| compound | symmetry | case | theory | remark | result | measured |
|---|---|---|---|---|---|---|
| Ba6ZrTe3Se5 | Fmm2 | - | MACE-MPA-0 (machine-learned potential) | - | frequency of the lowest Γ-point optical mode (negative values denote imaginary frequencies) 38.30 cm-1 | - |
| MgGa | Pm-3m | - | HISS | - | volume 19.1 Å³ per atom | MgGa (I41/a): volume = 19.16 Å³/atom (diffraction) |
| In2SbTe | P4/mmm | - | HISS | - | mean density of states in a window of roughly ±0.2 eV centred on EF 0.262 states/eV per atom; mean Fermi velocity ⟨vF⟩ 11.32 10⁵ m/s; Hill-averaged shear modulus GH 29.18 GPa; E_Hill 74.59 GPa; elastic constant C11 88.49 GPa; elastic constant C12 51.30 GPa | - |
| scandium zirconium nitride Sc2ZrN3 | Immm, orthorhombic | uniaxial [010] strain of -1% | HSE06 | without LO-TO splitting | maximum zone-center phonon frequency (no LO-TO splitting) 560 cm-1 | - |
| cesium indium iodide CsIn4I5 | I4/m, tetragonal | - | r2SCAN+rVV10 | - | volume 44.0 Å³ per atom | - |
| calcium tantalum nitride Ca3TaN3 | Cmcm, orthorhombic | - | MACE-MPA-0 (machine-learned potential) | - | frequency of the lowest Γ-point optical mode (negative values denote imaginary frequencies) 51.01 cm-1 | - |
| Cu2CoCrO4 | C2/m | +2.4% biaxial strain in the (001) plane, other dimensions held | PBEsol | doubtful | E_strain 11.56 meV per atom | - |
| TiTaWMo | Pmmm | - | HSE06 | - | ΔEf 0.00 eV per atom | - |
| MgZn5S2Te4 | P3m1, trigonal | - | r2SCAN | - | computed minimum direct band gap 0.964 eV | - |
| intermetallic Ru4NiAu | P4/mmm, tetragonal | - | GAM | without LO-TO splitting | maximum zone-center phonon frequency (no LO-TO splitting) 252 cm-1 | - |
| KCuI2 | I-42d | - | r2SCAN | without LO-TO splitting | maximum zone-center phonon frequency (no LO-TO splitting) 149 cm-1 | - |
| Ag2HgGeS3Te | Cm | -1.5% biaxial strain in the (001) plane | r2SCAN | - | volume 24.7 Å³ per atom | - |
| cadmium selenide | Fm-3m, cubic | (110) biaxial strain, ε = +1.2% | vdW-DF-cx | - | volume 23.1 Å³ per atom | unstrained CdSe (P63mc): volume = 28.05 Å³/atom (diffraction) |
| BaSr2ZrAl2O9 | P-3m1, trigonal | (0001) biaxial strain, ε = -0.5% | r2SCAN | - | frequency of the lowest Γ-point optical mode (negative values denote imaginary frequencies) 109.0 cm-1 | - |
| K3LuBi2O8 | P-3m1 | - | LDA | doubtful: it includes the strain energy of another functional's geometry | ΔEf -1.81 eV per atom | - |
| intermetallic Pt2CuIn | I4/mmm, tetragonal | - | r2SCAN | - | ΔEf -0.44 eV per atom | - |
| intermetallic Au4AgIn | C2/m, monoclinic | uniaxial [001] strain of +0.8% | PBEsol | - | volume 17.5 Å³ per atom | - |
| scandium indium nitride ScInN2 | R-3m, rhombohedral | - | PBEsol | - | hole conductivity effective mass (directional harmonic mean) 0.408 m₀; Hill-averaged shear modulus GH 110.3 GPa; E_Hill 278.5 GPa; elastic constant C11 385.3 GPa; elastic constant C12 113.7 GPa | - |
| Hf3SiO8 | I-42m, tetragonal | constrained to the Hf3GeO8 lattice | PET-OMAD-S (machine-learned potential) | - | frequency of the lowest Γ-point optical mode (negative values denote imaginary frequencies) 85.65 cm-1 | - |
| Ti4AuGaC2 | P-6m2 | - | SevenNet-0 (machine-learned potential) | - | Hill-averaged shear modulus GH 61.28 GPa; E_Hill 158.4 GPa; elastic constant C11 220.2 GPa; elastic constant C12 90.68 GPa; elastic constant C13 81.38 GPa; elastic constant C33 200.6 GPa | - |
| intermetallic ZrAuCd4 | P6/mmm, hexagonal | - | vdW-DF-C09 | - | volume 19.7 Å³ per atom | - |
| SnZn3Se3Te | P3m1, trigonal | - | PBEsol | doubtful | relative permittivity εr (electronic contribution, averaged over directions) 9.792; isotropically averaged refractive index n(λ → ∞) 3.129 | - |
| AlSiCN | P3m1, trigonal | (11-20) biaxial strain, ε = -3% | PBEsol | - | volume 10.0 Å³ per atom | - |
| aluminum gallium nitride Al3GaN4 | P63mc, hexagonal | - | TM | doubtful: it includes the strain energy of another functional's geometry | enthalpy of mixing ΔH_mix from the P63mc end members AlN and GaN 0.341 meV per atom | - |